Computed values

AgIn2 (C2/m) by LAK (remark: doubtful: it includes the strain energy of another functional's geometry) → formation energy 0.10 eV per atom
Co3S4 (Fd-3m), +2.25% biaxial strain in the (001) plane by RPBE → density of states within about 0.4 eV of the Fermi level 0.763 states/eV per atom, energy relative to the unstrained cell 8.267 meV/atom, mean in-plane stress, positive in tension 3.637 GPa
NiCuAl3 (P-3m1) by EAM (force field) (remark: without LO-TO splitting) → highest zone-center phonon frequency 309 cm⁻¹
ε-gallium(II) selenide by PET-OMAD-S+D3(BJ) (machine-learned potential) → shear modulus (Hill average) 23.24 GPa, Young's modulus (Hill average) 58.19 GPa, elastic constant C11 97.23 GPa, elastic constant C12 30.82 GPa, elastic constant C13 14.95 GPa, elastic constant C33 54.90 GPa [expt.: C11 105 GPa (ε, single crystal, Brillouin scattering), C12 32.5 GPa (Brillouin scattering by Chiang et al.), C13 12 GPa (295 K, ultrasound), C33 34 GPa (295 K, ultrasound)]